DFT results

In5As4Sb [Imm2] was studied in r²SCAN, where its lattice constant a equals 4.386 Å, its lattice constant b equals 21.93 Å, its lattice constant c equals 6.190 Å, its density equals 5.554 g/cm³, its mean distance to the nearest neighbour equals 2.662 Å and its shortest distance between two atoms equals 2.643 Å. HfTaSi [P4/mbm] was studied in PBEsol, where its elastic Debye temperature equals 402.1 K. the (10-10) ScPd2Ga surface [P63/mmc] (3.7 Å film) was studied in r²SCAN, where its density of states within about 0.2 eV of the Fermi level equals 0.635 states/eV per atom. Within r²SCAN, CuAlSSe [Ama2] is found to have a hole mass (harmonic mean over directions) of 0.488 m_e. Within HSE12, the (010) BaZnO2 surface [Pna21] (7.3 Å film) is found to have a computed smallest direct gap of 3.974 eV. the (010) MgCd4Se5 surface [Cm] (4.3 Å film) was studied in vdW-DF-cx, where its electron affinity equals 3.6 eV. Within r2SCAN+SOC, the (100) PdAu6In2 surface [C2/m] (8.9 Å film) (remark: doubtful) is found to have a density of states within about 0.2 eV of the Fermi level of 0.280 states/eV per atom. Ni2Pd2CuAg [P-1] was studied in r²SCAN, where its density of states within about 0.4 eV of the Fermi level equals 0.961 states/eV per atom, its spin polarisation near the Fermi level equals -66.44 % and its largest spin moment on one atom equals 0.769 μB. the (010) CaNb2O6 surface [C2/m] (7.6 Å film) was studied in r2SCAN+D3(BJ)-ATM, where its surface energy equals 1.1 J/m2. The (101) surface of BaMg2Bi2 [I4/mmm] (4.4 Å film) was studied in PBEsol, where its surface energy equals 0.5 J/m2. Within r²SCAN, a neutral Ta vacancy defect (site 1 of 3) in Ta7Nb9 [Pm-3m] (32-atom cell, Nb-rich) is found to have a formation energy of 2.5 eV. Within HSE06, InNiO3 [R3c] is found to have a magnetic moment of 0.2 μB/atom. Within PBEsol, Mn2FeCo [I-4m2] (remark: doubtful) is found to have a lattice constant a of 3.456 Å, a lattice constant c of 6.957 Å, a density of 8.979 g/cm³, a mean distance to the nearest neighbour of 2.444 Å and a shortest distance between two atoms of 2.444 Å. A neutral As vacancy (site 3 of 3) in In5Ga2P4As3 [Cm] (42-atom cell, from the pure elements) was studied in LDA (remark: doubtful: it includes the strain energy of another functional's geometry), where its formation energy equals 2.4 eV. the (100) Y3Cu2 surface [Cmmm] (8.9 Å film) was studied in PBEsol, where its density of states within about 0.2 eV of the Fermi level equals 1.232 states/eV per atom. Fe4Pt2Pd5Ni5 [Cm] was studied in r²SCAN (remark: doubtful: it includes the strain energy of another functional's geometry), where its formation energy equals -0.2 eV/atom. The (100) surface of BaPt2Ga2 [P4/nmm] (8.9 Å film) was studied in r²SCAN, where its work function equals 3.3 eV. Within HSE12s, the (100) K3Na2I5 surface [Immm] (9.5 Å film) is found to have an ionization potential of 6.2 eV. A neutral Ag vacancy defect (site 1 of 7) in AuAg14Bi [Amm2] (32-atom cell, from the pure elements) was studied in r2SCAN+SOC (remark: doubtful: it includes the strain energy of another functional's geometry), where its formation energy equals 0.9 eV. Within HSE06, Fe11Si5 [Pm-3m] is found to have a density of states within about 0.4 eV of the Fermi level of 0.402 states/eV per atom, a spin polarisation near the Fermi level of -44.11 % and a largest spin moment on one atom of 3.090 μB. Rh incorporated on the Se sublattice in beta-InSe (1 in 16) was studied in rVV10 (remark: doubtful: the moment doesn't fit the electron count, so bands are partly filled on this k-mesh), where its computed widest gap near the Fermi level equals 0.371 eV and its computed gap between filled and empty levels equals 0.000 eV. In experiments on undoped InSe (P63/mmc), the band gap is 1.34 eV (12 K, photoluminescence). Within HSE06, RhPS [P213] is found to have a formation energy of -1.0 eV/atom. Zr2TiVC4 [R3m] was studied in r²SCAN, where its volume equals 11 Å³/atom. Within HSE06, HfTiNi2GaBi [Fdd2] is found to have a formation energy of -0.5 eV/atom.